Calculations on a (110)-oriented γ-TiAl surface (slab thickness = 7.9 Å) with PBEsol yield a mean nearest-neighbour (NN) spacing of 2.755 Å, a vertical distance between the film's topmost and bottommost nuclei of 5.895 Å and a shortest nearest-neighbor distance of 2.753 Å.

With LAK, we obtain for tetragonal Sr₂CaPbO (space group P4/mmm) a formation energy from the elements of -1.62 eV/atom.

Calculations on monoclinic ordered Hg₂Sn₀.₅Ge₀.₅Se₄ (space group C2) with PET-OMAD-S (machine-learned potential) yield a transverse wave speed c_T in a polycrystalline solid of 1.527 km/s and a Debye temperature from elastic constants of 168.9 K.

With MEAM (force field), we obtain for orthorhombic MnFe₂Ni (space group Pmmm) a cell volume per atom of 11.8 Å³/atom.

Calculations on a (11-20)-oriented rhombohedral CoCuSi₄ surface (space group R-3m) (slab thickness = 7.7 Å) with PBE yield a WF of 4.52 eV.

Calculations on a (0001)-oriented rhombohedral In₂O₃ surface (slab thickness = 9.7 Å) with HSE06@PBE yield a VBM depth below vacuum of 7.69 eV. Experimentally, In2O3 (Ia-3) has an ionisation energy of 8.15 eV.

Calculations on the (11-20) surface of alpha-NaAlO2 (space group R-3m) (7.2 Å film) with PBEsol+D3(BJ) yield an E_vac − E_CBM of 1.86 eV.

With MACE-MPA-0+D3(BJ) (machine-learned potential), we obtain for 3R-MoS2 (space group R3m) a cell volume per atom of 17.5 Å³/atom. As measured, it has a volume of 17.68 Å³/atom (diffraction).

Calculations on a (11-20)-oriented trigonal PbSb₂O₆ surface (space group P-31m) (slab thickness = 8.1 Å) with SevenNet-l3i5 (machine-learned potential) yield a surface energy γ of 0.94 J/m^2.

Calculations on Hf3Ru3BiAs2 (space group P3) with SCAN yield a DOS within ~0.4 eV of E_F of 0.448 states/eV per atom.

Calculations on monoclinic Hf₂N₂O (space group Cm) with PBEsol yield a cell volume per atom of 11.6 Å³/atom.

Calculations on a (100)-oriented orthorhombic AuCu₂Sn surface (space group Ama2) (slab thickness = 8.9 Å) with PBE yield a WF of 4.55 eV.

Calculations on monoclinic ordered In₀.₆₂₅Ga₀.₃₇₅P₀.₃₇₅Sb₀.₆₂₅ (space group Pm) with r²SCAN yield a cell volume per atom of 29.1 Å³/atom.

Calculations on a (10-10)-oriented hexagonal HfCr₂ surface (space group P6₃/mmc) (slab thickness = 4.3 Å) with r²SCAN yield a mean nearest-neighbour (NN) spacing of 2.402 Å, a vertical distance between the film's topmost and bottommost nuclei of 2.887 Å and a shortest nearest-neighbor distance of 2.163 Å.

With HSE06, we obtain for a slab cut parallel to the (001) plane of LaBi (thickness ~10 Å, Ga replacing the outermost La atoms) (remark: doubtful: this k-mesh is coarse for a metal) a WF of 4.75 eV.

With r2SCANh, we obtain for monoclinic HfPb₂Si₃N₈ (space group Pm) a calculated bandgap energy of 1.39 eV.

With PBE+D4, we obtain for an isolated sheet of monoclinic BiSbS₃ (space group Cm) (layer count 1) (remark: doubtful) a VBM depth below vacuum of 6.33 eV.

Calculations on a (100)-oriented tetragonal LaTeF surface (space group P4/nmm) (slab thickness = 6.4 Å) with PBE+D3(BJ) yield a VBM depth below vacuum of 4.16 eV.

Calculations on C14 SrMg₂ (space group P6₃/mmc) with PET-MAD-S 1.6 (machine-learned potential) yield a formation energy from the elements of -0.13 eV/atom. Experiment gives it a formation enthalpy of -21.3 kJ/mol (MgZn2 type (C14), 298 K).

Calculations on orthorhombic Hf₃Ge₄Si₂ (space group C222) with PET-OMat-S (machine-learned potential) yield a cell volume per atom of 17.4 Å³/atom.

With PBE+D3(BJ), we obtain for trigonal TaPtS₃Se (space group P3m1) a lattice parameter a of 3.478 Å and a unit cell dimension c of 10.97 Å.

Calculations on monoclinic ordered Ga₀.₈Al₀.₂As (space group Cm) with PET-OMat-S (machine-learned potential) (remark: without LO-TO splitting) yield a top zone-centre optical mode of 348 cm-1.

Calculations on the (11-20) surface of BiCu (space group P63/mmc) (8.8 Å film) with PBE yield a mean nearest-neighbour (NN) spacing of 2.660 Å, a vertical distance between the film's topmost and bottommost nuclei of 6.530 Å and a shortest nearest-neighbor distance of 2.595 Å.

Calculations on a sheet of Sc2Ge2Se5 (space group P-3m1) (2 layers) with LDA yield a calculated bandgap energy of 0.80 eV.

Calculations on the (001) surface of RbF (space group Fm-3m) (13.7 Å film) with HSE06@PBE yield a calculated lowest direct bandgap of 6.948 eV. When bulk RbF (rock salt, Fm-3m) is measured, the band gap is 10.3 eV (mostly low-temperature values).

Calculations on Ta3WN4 (space group Imm2) with MACE-MPA-0 (machine-learned potential) (remark: without LO-TO splitting) yield a top zone-centre optical mode of 482 cm-1.

With PBEsol, we obtain for neutral Sr_Ba (site 1 of 2) in orthorhombic Ba₂SrTi₃O₉ (space group Amm2) (pure-element reservoirs, 30-atom supercell) (remark: doubtful) a defect formation energy of -0.08 eV.

Calculations on tetragonal Ca₂Pb₃Sn₂Sb (space group P-4m2) with PET-OMat-S (machine-learned potential) yield a formation energy from the elements of -0.35 eV/atom.

With PET-OMat-S (machine-learned potential), we obtain for zincblende InSb (space group F-43m) a v_L (polycrystal) of 3.321 km/s, a transverse wave speed c_T in a polycrystalline solid of 1.736 km/s and a Debye temperature from elastic constants of 174.3 K. Experimentally, it has a longitudinal speed of sound of 3.59 km/s (293 K), a transverse speed of sound of 1.91 km/s (293 K) and a Debye temperature of 200 K (calorimetric, limit at 0 K).

With PBE, we obtain for tetragonal NaLaZr₂O₆ (space group I-42m) a cell volume per atom of 13.8 Å³/atom.

Calculations on orthorhombic ReMoP₂I₂ (space group Pmc2₁) with r2SCAN+D3(BJ) yield a formation energy from the elements of -0.01 eV/atom.

With PBE, we obtain for neutral v_O (site 4 of 4) in orthorhombic ordered Hf₀.₂₅Zr₀.₂₅Ti₀.₅O₂ (space group Cmm2) (cell size N_atoms = 24) a largest on-site spin moment of 0.547 μB.